{"formula": "rhombohedral magnesium carbodiimide", "sg": "R-3m", "xc": "PBE", "mean atomic volume [Å³/atom]": 11.2}
{"formula": "monoclinic PtPd2NiSi4", "sg": "Pm", "xc": "PW91", "ΔE_f [eV per atom]": -0.50}
{"formula": "monoclinic dicalcium ferrite", "sg": "Cc", "xc": "r2SCAN", "magnetic moment per atom [μB/atom]": 0.00}
{"formula": "tetragonal ScBa2BiO6", "sg": "P4/mmm", "xc": "HSE06", "computed bandgap energy [eV]": 0.37}
{"formula": "orthorhombic SrPbTi2O6", "sg": "Pmm2", "case": "-2.25% biaxial strain in the (010) plane, other dimensions held", "xc": "CHGNet 0.3.0 (machine-learned potential)", "ΔE vs. the undeformed cell [meV/atom]": 8.657, "⟨σ_∥⟩ (tension positive) [GPa]": -5.063}
{"formula": "orthorhombic CoFe", "sg": "Cmmm", "case": "at 2 GPa", "experimental value": "CoFe (Pm-3m) at ambient pressure: volume 11.66 Å³/atom (diffraction)", "xc": "EAM (force field)", "mean atomic volume [Å³/atom]": 11.2}
{"formula": "tetragonal RuCu2Al6", "sg": "I4/mmm", "case": "at 1.5 GPa", "xc": "vdW-DF-cx", "mean atomic volume [Å³/atom]": 16.3}
{"formula": "rhombohedral ordered CdSe0.5Te0.5", "sg": "R3m", "xc": "PBE", "computed min. direct gap [eV]": 0.164}